Calculated properties

[r2SCAN] Ba2PdCuP2 (barium palladium copper phosphide) (space group Amm2, #38): lattice constant a = 9.378 Å, lattice constant b = 4.201 Å, lattice constant c = 7.282 Å, density = 5.864 g/cm³, mean distance to the nearest neighbour = 2.738 Å, mean distance from Cu to its 3 nearest neighbours = 2.427 Å
[r2SCANh] copper aluminium disulphide (space group P63/mmc, #194): theoretical band gap = 2.40 eV [observed: CuAlS2 (I-42d): band gap = 3.5 eV (optical absorption and thermoreflectance)]
[PBEsol+SOC] BaTaN2 (space group R-3m): density of states within about 0.2 eV of the Fermi level = 0.374 states/eV per atom, mean Fermi velocity = 5.675 10⁵ m/s
[HSE06+D3(BJ)] ordered AlSe0.25S0.75 (space group Cm, #8), lattice fixed to that of Ga4SeS3: theoretical smallest direct gap = 1.718 eV
[LDA] Rb2SrCdAs2 (rubidium strontium cadmium arsenide) (space group P-4m2, #115): formation energy = -0.73 eV/atom
[HSE06] CdCu2GeSeTe3 (space group Cm, #8): volume = 27.5 Å³/atom
[vdW-DF-C09] CaAgLaGa intermetallic (space group F-43m, #216): theoretical band gap = 0.00 eV
[r2SCAN+SOC] Cd3MgS2Se2 (space group R3m, #160), +2% biaxial strain in (0001), no Poisson relaxation: energy relative to the unstrained cell = 8.709 meV/atom, mean in-plane stress, positive in tension = 3.179 GPa